Computed values

CaZrTeO6 (P312)
functional: r2SCAN meta-GGA
total magnetic moment per atom: 0.00 μB/atom

MgBeS2 (I-42d)
functional: r²SCANh
total magnetic moment per atom: 0.00 μB/atom

CuCd2InSe4 (I-42m)
functional: r²SCAN+rVV10
total magnetic moment per atom: 0.00 μB/atom

CdZn2Sn3N6 (I-4)
functional: r²SCAN+rVV10
G: 60 GPa
Young modulus: 158 GPa

Ca2OSe (Pmmm)
functional: r2SCAN meta-GGA
ρ_calc: 3.55 g/cm3
energy above the lowest-energy combination of other phases: 63 meV atom⁻¹
energy of cohesion: 5.09 eV atom⁻¹

CsAc2CuTeSe3 (Cmcm)
functional: r²SCAN+rVV10
G: 19 GPa
Young modulus: 48 GPa

LaAlBr6 (P-1)
functional: an estimate of Ce³⁺'s light (r²SCAN+U ΔSCF and a learned potential's force constants, scaled to measurement)
est. Ce(III) 5d-to-4f transition energy in emission: 3.42 eV

Cu3Mn2Ta2O12 (Pn-3)
functional: r²SCAN+U
ρ_calc: 7.19 g/cm3

Na8Th3ZrTe12 (C2)
functional: r2SCAN meta-GGA
heat of formation: -1.32 eV atom⁻¹

Ca2MgScAlSiS8 (P2_1/m), ion: Mn2+, site: Ca
functional: a hybrid's calculation of manganese's light (HSE06 ΔSCF on r²SCAN+U's structure, scaled to measurement)
Mn²⁺ emission energy: 2.03 eV

RaO (Fm-3m)
functional: a search for surface states (r²SCAN)
theoretical extent of unoccupied surface states into the band gap: 0.00 eV
theoretical extension of filled surface states into the gap from the valence band edge: 0.18 eV
theoretical portion of the bandgap spanned by surface states: 0.18 eV

Ti2Fe3Si (Immm)
functional: r²SCAN+rVV10
heat of formation: -0.42 eV atom⁻¹
experiment: Ti2Fe3Si (alloy, P63/mmc): formation enthalpy -335.4 kJ/mol (isoperibolic calorimetry)

Ag2CdSiS4 (1 1 0) surface (Pmn2_1)
functional: r2SCAN meta-GGA
γ_surf: 0.28 J m-2

K2Pb3O4 (P1)
functional: r2SCAN meta-GGA
cell volume per atom: 22.3 Å³/atom

RhBi (P4/nmm)
functional: optB86b-vdW
total magnetic moment per atom: 0.00 μB/atom

lithium gallate (1 1 1) surface (Pnma)
functional: r²SCAN+rVV10
γ_surf: 1.62 J m-2

LiPd2ScSe2 (I-42d)
functional: r2SCAN meta-GGA
total magnetic moment per atom: 0.00 μB/atom

NbRh3Pd2 (P-3m1)
functional: r2SCAN meta-GGA
bulk modulus K: 236 GPa

IrSbTe (P2_13), hydrogen interstitial (H_i)
functional: a hydrogen-like model (on r²SCAN+rVV10's band mass)
remark: a hydrogen-like estimate
donor energy level below the bottom of the conduction band: 0.02 eV
deepest defect level measured from the nearest band edge: 0.02 eV

lanthanum sesquicarbide (2 1 1) surface (I-43d)
functional: PET-MAD
adsorption energy of intact N2 from a machine-learned potential, with geometries optimized by the same potential: -1.58 eV

Li2La8Si6O24(O2) (P3)
functional: r2SCAN meta-GGA
total magnetic moment per atom: 0.00 μB/atom

ScNi14Si (P4/mmm)
functional: r2SCAN meta-GGA
total magnetic moment per atom: 0.47 μB/atom

Mg6Hf9N16 (P2)
functional: HSE06 hybrid DFT
total magnetic moment per atom: 0.00 μB/atom

vanadium(V) oxide (Pnma)
functional: r²SCAN+D4
heat of formation: -2.49 eV atom⁻¹
experiment: V2O5 (Pmmn): formation enthalpy -373 kcal/mol, or -2.31 eV/atom (298 K)